Formula; Space group; Case; Functional; Remark; Result; measured
thallium gallium telluride; I4/mcm; -; r2SCAN meta-GGA; -; "arithmetic mean of the Voigt and Reuss shear moduli 14.62 GPa; Young's modulus (Voigt–Reuss–Hill average) 36.87 GPa; C11 37.88 GPa; C12 17.74 GPa; C13 14.19 GPa; C33 68.64 GPa"; -
MgMnMo2N4 (11-20); P-3m1; 5.7 Å film; r2SCAN meta-GGA; -; work function φ 4.14 eV; -
Hf2ZrTiO8; Pm; neutral Hf interstitial, 24-atom cell; DFT (PBE); -; maximum host-atom displacement Δr_max 1.649 angstrom; -
gamma-TiCu (100); P4/nmm; 6.2 Å film; DFT (PBE); -; N(E) within ~0.2 eV of E_F 1.107 states/eV per atom; -
Ga3Te2Se; -; Sb substituting for Te (site 4 of 4) in a sheet, 8.33% Sb; DFT (PBEsol); -; work function φ 5.05 eV; -
Y3C2Br; P-3m1; -; DFT-LDA; -; "a 3.607 angstrom; c 9.763 angstrom; theoretical density 5.594 g/cc; mean nearest-neighbour (NN) spacing 2.513 angstrom; minimum nearest-neighbour distance 2.359 angstrom"; -
In4SbP3; P-43m; neutral V(In), 32-atom cell; r2SCAN meta-GGA; -; "mean outward relaxation of the nearest neighbours around the defect -0.639 angstrom; maximum host-atom displacement Δr_max 2.286 angstrom"; -
MoSeTe; Pmn21; -; PET-MAD-S 1.6+D3(BJ) (machine-learned potential); -; atomic volume 24.0 Å³/atom; -
FeB-type lanthanum monosilicide; -; In(Si), 6.25% In; DFT (PBE); -; N(E) within ~0.4 eV of E_F 0.824 states/eV per atom; -
Te2GeO6 (010); P21/c; 10.3 Å film; DFT (PBEsol); -; ionization potential (IP) 6.85 eV; -
InTeI; P21/c; free-standing 2D crystal, 1 layer; r2SCAN+D3(BJ); -; cleavage energy E_cl 0.20 J/m2; -
NbCo2; R-3m; Ni(Co) (site 2 of 2), under +0.5% of biaxial strain in the (111) plane, 25% Ni; DFT (PBEsol); -; N(E) within ~0.4 eV of E_F 1.493 states/eV per atom; -
Cd3SSeTe; P3m1; Ga(Cd) (site 6 of 6), 1 in 18; DFT (PBEsol); -; "a 4.341 angstrom; c 21.23 angstrom; mean dopant-site bond length (CN = 4) 2.497 angstrom; lattice volume change on a per-atom basis -0.274 %"; -
Zn2SSe (010); Cm; 3.9 Å film; PBE0@PBE; -; CBM depth below vacuum 2.53 eV; -
InGaAlAs3; -; film, in (010) orientation,, about 10 Å thick ({100} on the underlying tetragonal axes), with P for the outermost As; PW91; -; ionization potential (IP) 5.15 eV; -
W2Mo5; R-3m; -; EAM (force field); -; bulk modulus K 296 GPa; -
Mg2CdZn3Se6; P31m; -; PBE+D3(BJ)+U; -; atomic volume 24.4 Å³/atom; -
KMo2AgC2; P-6m2; neutral Mo vacancy, 24-atom cell; DFT-LDA; -; N(E) within ~0.4 eV of E_F 0.582 states/eV per atom; -
GeS; R3m; under -3% of biaxial strain in the (0001) plane; DFT (PBE); -; "a 3.684 angstrom; c 10.62 angstrom"; -
CoNi (10-10); R-3m; 3.5 Å film; EAM (force field); -; surface formation energy 2.17 J/m2; -
Zn3Ag; Imm2; -; DFT (PBEsol); -; atomic volume 14.6 Å³/atom; -
Fe2Pt3Ni3; P-4m2; neutral Ni(Fe) (next to 4 Ni and 8 Pt), under -2% of biaxial strain in the (001) plane, 32-atom cell; DFT (PBEsol); -; "N(E) within ~0.4 eV of E_F 1.010 states/eV per atom; DOS spin polarization near E_F -35.55 %; total spin moment m_s of the cell 33.64 μ_B; maximum site-projected spin moment 2.997 μ_B"; -
WMoSSe3; Cm; sheet, 1 layer; r2SCAN+D3(BJ); -; electron effective mass 0.43 mₑ; -
PtSn4 (001); Ccce; 9.6 Å film; rev-vdW-DF2; -; work function φ 4.55 eV; PtSn4 (orthorhombic PtSn4, Ccce): work function 4.7 eV (film, (010) face, photoemission secondary electron cut-off)
InAlS3 (10-10); R-3; 3.7 Å film; PBE+D3; -; CBM depth below vacuum 4.48 eV; -
CdZnO2; Pmc21; (010) surface, 18.2 Å film; HSE06@PBE; -; computed smallest direct gap 1.474 eV; -
CdNiO2; P3m1; -; DFT (PBE); -; net magnetic moment μ 0.50 μB/atom; -
WPt3; I4/mmm; -; r2SCAN meta-GGA; -; N(E) within ~0.4 eV of E_F 0.626 states/eV per atom; -
cupric oxide (101); P42/mmc; 10.2 Å film; PBE+U; -; work function φ 5.11 eV; CuO (C2/c): work function 5.34 eV (photoemission)
WMoTe4; P-6m2; Sb(W), 1 in 4; PET-OMat-S (machine-learned potential); doubtful: it includes the strain energy of another functional's geometry; substitution energy 2.29 eV; -
WRuO4; Cmmm; (010) surface, 6.8 Å film; DFT (PBE); -; work function φ 5.56 eV; -
SnGeTe2; Cm; -; DFT (PBEsol); -; "a 7.498 angstrom; lattice constant b 4.293 angstrom; c 7.469 angstrom; theoretical density 6.537 g/cc; mean nearest-neighbour (NN) spacing 2.920 angstrom; β (conventional cell) 109.3 degrees"; -